Computed values

We ran CHGNet 0.3.0 (machine-learned potential) on Ta8Nb3 (C2/m) (at 4.5 GPa) and found that its cell volume per atom is 17.9 Å³/atom.
We ran DFT-PBEsol on lanthanum platinum indium silicide (La2Pt4InSi3) (P-4m2) and found that its cell volume per atom is 18.9 Å³/atom.
When Fe3Pt2Ni5 (P4/mmm) is calculated with SevenNet-l3i5 (machine-learned potential), the cell volume per atom is 12.1 Å³/atom.
We ran DFT-r2SCAN on CsRbCu2F6 (I422) (at 4 GPa) and found that its cell volume per atom is 13.9 Å³/atom.
We ran DFT-r2SCAN on Sr4Ir4Ga2SiGe (I4mm) (+1.2% uniaxial strain along [100]) and found that its cell volume per atom is 23.4 Å³/atom.
When Cs2PbF2I4 (I4/mmm) is calculated with DFT-PBEsol, the cell volume per atom is 39.6 Å³/atom.
When ruthenium silver fluoride (RuAgF6) (P-31c) is calculated with SevenNet-0 (machine-learned potential), the cell volume per atom is 15.7 Å³/atom.
We ran DFT-HSE06 on nickel silver manganese oxide (NiAg2Mn2O6) (R3) and found that its cell volume per atom is 11.5 Å³/atom.
We ran DFT-r2SCAN on scandium carbide (ScC2) (C2/m) and found that its cell volume per atom is 11.1 Å³/atom.
We ran PET-OMAD-S (machine-learned potential) on rhodium zinc arsenide (Rh3Zn2As) (P-3m1) and found that its cell volume per atom is 13.4 Å³/atom.
We ran DFT-r2SCAN on Ta6SiC2 (P-6) and found that its cell volume per atom is 14.2 Å³/atom.
When copper rhodium bromide (Cu2RhBr6) (R-3) is calculated with rVV10, the cell volume per atom is 24.3 Å³/atom.
When rhodium bismuth selenide (RhBiSe) (P2_13) (pressure: 6 GPa) is calculated with DFT (LDA), the cell volume per atom is 19.4 Å³/atom.
We ran DFT (LDA) on C4Cl6 (C2/m) and found that its cell volume per atom is 22.1 Å³/atom.
When TlSbTe2 (R3m) is calculated with PET-OMat-S (machine-learned potential), the cell volume per atom is 35.3 Å³/atom. As measured, TlSbTe2 (R-3m) has a volume of 32.93 Å³/atom (diffraction).
When PtIrGeSi (Pm) is calculated with DFT-PBEsol, the cell volume per atom is 15.1 Å³/atom.
We ran DFT-HSE06 on strontium nickel phosphide (Sr4Ni3P) (Pmm2) and found that its cell volume per atom is 26.2 Å³/atom.
When C10H6B2F4N4 (C2/m) (pressure: 4 GPa) is calculated with HSE06+D3(BJ), the cell volume per atom is 8.9 Å³/atom. In experiments on C10H6B2F4N4 (C2/m) at ambient pressure, the volume is 10.73 Å³/atom (150 K, diffraction).
When the Nb-Au compound Nb8Au (I4/mmm) is calculated with r2SCAN+D3(BJ)-ATM, the cell volume per atom is 17.8 Å³/atom.
We ran DFT (LDA) on the Zr-Ti-Zn-Ga compound ZrTiZnGa (I-4m2) and found that its cell volume per atom is 15.9 Å³/atom.
When beryllium mercury telluride (Be4HgTe5) (I-4m2) is calculated with DFT-PBEsol, the cell volume per atom is 24.3 Å³/atom.
We ran rVV10 on C4H8N3O4As (P1) (pressure: 0.5 GPa) and found that its cell volume per atom is 9.5 Å³/atom.
We ran EAM (force field) on hcp Pt and found that its cell volume per atom is 15.1 Å³/atom. Experiment gives Pt (Fm-3m) a volume of 15.08 Å³/atom (diffraction).
We ran DFT-r2SCAN on orthorhombic BeSiN2 (under biaxial strain of -1% in the (010) plane) and found that its cell volume per atom is 8.2 Å³/atom. As measured, unstrained BeSiN2 (Pna21) has a volume of 8.36 Å³/atom (diffraction).
When the Cr-Pd-Ag compound CrPd9Ag2 (P4/mmm) (↑↓↑↓ spin stacking of (001) planes) is calculated with DFT-r2SCAN, the cell volume per atom is 15.3 Å³/atom.
We ran DFT-HSE06 on Ca2NiPdO6 (R3) and found that its cell volume per atom is 11.8 Å³/atom.
When the Ta-Ir-Ga compound TaIr3Ga2 (P4/mmm) (pressure: 5 GPa) is calculated with DFT-HSE06, the cell volume per atom is 14.1 Å³/atom.
When SiGe7 (P-4m2) (under uniaxial strain of +3% in the [001] direction) is calculated with AM05, the cell volume per atom is 23.1 Å³/atom.
When RhAgP2O8 (C2/m) is calculated with MACE-MPA-0 (machine-learned potential), the cell volume per atom is 13.0 Å³/atom.
When rubidium lead chloride (RbPbCl3) (R-3) is calculated with DFT-PBEsol, the cell volume per atom is 35.5 Å³/atom.
We ran DFT-r2SCAN on the La-Pt-Au compound LaPtAu2 (C2/c) and found that its cell volume per atom is 21.7 Å³/atom.
When baddeleyite-type TiO2 (P21/c) is calculated with DFT-HSE06, the cell volume per atom is 9.6 Å³/atom. As measured, it has a volume of 8.68 Å³/atom (diffraction).